Calculated properties

At the r2SCAN meta-GGA level, a (20-21) slab of magnesium titanium oxide (Mg$_{5}$Ti$_{3}$O$_{8}$) in P-6m2, #187 (remark: may be polar) shows a surface energy γ of 1.54 J/m2.
According to r2SCAN meta-GGA, a (210) slab of tungsten boride (WB) in Pnma, #62 (slab: large) has a r2SCAN-calculated adsorption energy E$_{ads}$ for H$_{2}$O of -0.80 eV and an adsorption energy of H$_{2}$O relative to that of NH$_{3}$ at the r²SCAN level of 0.51 eV.
At the r2SCAN meta-GGA level, a neutral Hf vacancy in Hf4Pt4InSn3 in P-43m shows a vacancy-induced change in total magnetic moment of 0.00 Bohr magnetons.
At the r2SCAN+rVV10 level, the Ca$_{4}$GeTe$_{2}$ (100) surface in I-42d, #122 shows a surface energy γ of 0.68 J/m2.
According to r2SCAN+rVV10, ordered Mg$_{0.5}$Cd$_{0.5}$SnP$_{2}$ in I-4, #82 has a K$_{0}$ of 66 GPa.
At the r2SCAN meta-GGA level, the (110) surface of VW in Fd-3m shows a workfunction of 4.87 eV.
At the r2SCAN meta-GGA level, CuBeAl$_{2}$GeAs$_{3}$S$_{2}$ in C222, #21 shows a V/N of 19.8 Å³ per atom.
According to r2SCAN+rVV10, LiCaAs in P-62m has a formation energy per atom of -1.23 eV/atom.
At the an estimate of Ce³⁺'s light (PBEsol ΔSCF and a learned potential's force constants, scaled to measurement) level, KGd(CO$_{3}$)$_{2}$ in Pmc2$_{1}$, #26 shows a predicted energy of the 5d–4f luminescence of Ce³⁺ of 3.33 eV.
According to DD-r2SCANH with spin-orbit coupling, lead gallium fluoride (PbGaF$_{7}$) in P2$_{1}$/c, #14 has a bandgap difference (lowest direct − fundamental, DD-r2SCANH) of 0.10 eV.
According to r2SCAN, against HSE06's band edges, hydrogen at an interstitial site in indium tin bromide (InSnBr$_{3}$) in Pnma, #62 has a donor transition level below the conduction band minimum of 1.54 eV, an acceptor level above the VBM of 0.39 eV, a distance of the deepest charge transition level from the closer band edge of 0.39 eV and a defect formation energy of the +1 hydrogen interstitial at the valence band edge with respect to gaseous H$_{2}$ of 1.01 eV.
According to r2SCANh, ScB$_{3}$C$_{3}$ in P-62m, #189 has a formation energy per atom of -0.37 eV/atom.